Computed values

Pd3Gd in Pm-3m | AM05 | m_spin(Gd) 6.92 μ_B
Ba2ZnWO6 in Fm-3m | DFT-PBEsol | high-frequency dielectric constant ε∞ 5.01
Cs4GeP4Se12 in Pca2_1 | r2SCAN+D3 | unit-cell edge length a 14.340 Å | lattice parameter b 7.610 Å | lattice parameter c 24.670 Å [observed: a = 14.327, b = 7.62, c = 24.63 Å (293 K, diffraction, on the paper's own axes)]
caesium silver bismuth bromide double perovskite | B3LYP (remark: without LO-TO splitting) | maximum zone-center phonon frequency (no LO-TO splitting) 162 cm⁻¹ [observed: highest zone-centre phonon 177.3 cm⁻¹ (single crystal, multi-wavelength Raman spectroscopy)]
B11 ZrAg in P4/nmm | MS2 | atomic volume 19.7 Å^3/atom [observed: volume 19.85 Å³/atom (diffraction)]
alpha-dicobalt silicate | revTPSS | unit-cell edge length a 10.230 Å | lattice parameter b 5.961 Å | lattice parameter c 4.815 Å [observed: a = 10.304, b = 6.004, c = 4.782 Å (diffraction, on the paper's own axes)]
In3Ce in Pm-3m | rev-vdW-DF2 (remark: in its own antiferromagnetic order) | magnetization M 0.00 μB/atom
half-Heusler lithium zinc phosphide | PBE0 | computed lowest direct bandgap 3.16 eV
spinel Sn3N4 in Fd-3m, on the r2SCAN structure | DD-r2SCANH with spin-orbit coupling | computed band gap 1.82 eV [observed: band gap 1.6 eV (γ, spinel, direct, approximate)]
calcite-type gallium orthoborate in R-3c | r2SCAN0 | computed band gap 7.82 eV
α-GeTe in R3m | DFT-PBEsol | unit-cell edge length a 4.162 Å | lattice parameter c 10.475 Å [observed: a = 4.163 Å (powder X-ray diffraction)]
2H-WSe2 in P63/mmc, on the r2SCAN+rVV10 structure | DFT-HSE06 | computed band gap 1.50 eV [observed: band gap 1.2 eV (n-type)]